Simulation summary

[DFT (LDA)] Al4NPAs2 in R3m (remark: doubtful: it includes the strain energy of another functional's geometry): energy of formation = -0.58 eV per atom
[SevenNet-l3i5 (machine-learned potential)] CoNiF4 in P21/c, -2.25% uniaxial strain along [010]: volume = 11.8 Å³ per atom
[DFT-PBE] TiN, (110)-plane biaxial strain: -0.75%: density = 5.414 g/cm³, mean distance to the nearest neighbour = 2.109 Å, shortest distance from N to its first shell of neighbours = 2.109 Å, longest distance from N to its first shell of neighbours = 2.121 Å, strain normal to the (110) plane = 0.444 % [experiment: unstrained TiN (Fm-3m): density 5.43 g/cm³ (theoretical (fully dense) value)]
[DFT-PBEsol] shandite Sn₂Ni₃S₂: density = 7.172 g/cm³, mean distance to the nearest neighbour = 2.315 Å, lattice constant a = 5.420 Å, lattice constant c = 13.04 Å, mean distance from the Sn site to its first shell of neighbours = 2.717 Å [experiment: density 6.97 g/cm³ (rhombohedral, calculated from X-ray cell), a = 5.464, c = 13.196 Å (diffraction)]
[DFT-r2SCAN] InAgI₂ in I4/mcm, No. 140, (110)-plane biaxial strain: -1%: calculated smallest direct gap = 0.978 eV
[DFT-PBE] B2 AlIr in Pm3̄m, No. 221 (remark: without LO-TO splitting): top optical phonon = 278 cm⁻¹
[r2SCAN+D3(BJ)] AlB₃N₄ in Imm2, No. 44, pressurized to 4.5 GPa: volume = 9.0 Å³ per atom
[DFT-PBEsol] KIn2Ga in F-43m: energy of formation = 0.02 eV per atom
[PBE+D3(BJ)] ordered GaSe₀.₅S₀.₅ in P6₃mc, No. 186 (remark: without LO-TO splitting): top optical phonon = 335 cm⁻¹ [experiment: GaSe0.5S0.5 (alloy, layered hexagonal, P63/mmc): highest zone-centre phonon 340 cm⁻¹ (Raman spectroscopy)]
[revPBE+D3(BJ)] Al₃GaInSb₅ in Imm2, No. 44: mean electron mass = 0.06 electron masses
[DFT (LDA)] H₂NiO₂ in P3m1, No. 156 (remark: not the ground state): calculated band gap = 0.35 eV [experiment: H2NiO2 (P-3m1): band gap 3.5 eV (powder, UV-Vis diffuse reflectance edge)]
[PET-OMAD-S (machine-learned potential)] ordered Ge₀.₅Si₀.₅O₂ in Cmmm, No. 65, (001)-plane biaxial strain: +0.8%: energy relative to the unstrained cell = 1.462 meV/atom, mean in-plane stress, positive in tension = 3.333 GPa
[optB88-vdW] HfGe₃O₈ in P4̄2m, No. 111: hole mass (harmonic mean over directions) = 1.681 m_e
[SevenNet-l3i5 (machine-learned potential)] GaTiO₃ in R3c, No. 161: energy of formation = -2.27 eV per atom
[MACE-MPA-0 (machine-learned potential)] PbSi₃Ge₄ in P4̄m2, No. 115: shear modulus (Hill average) = 25.13 GPa, Young's modulus (Hill average) = 65.73 GPa, elastic constant C11 = 100.3 GPa, elastic constant C12 = 30.31 GPa, elastic constant C13 = 43.69 GPa, elastic constant C33 = 78.18 GPa
[DFT-r2SCAN] Fe2Ni5 in R-3m, +1.5% biaxial strain in the (11-20) plane, other dimensions held: density of states within about 0.2 eV of the Fermi level = 0.925 states/eV per atom, spin polarisation near the Fermi level = -69.84 %, largest spin moment on one atom = 2.837 μB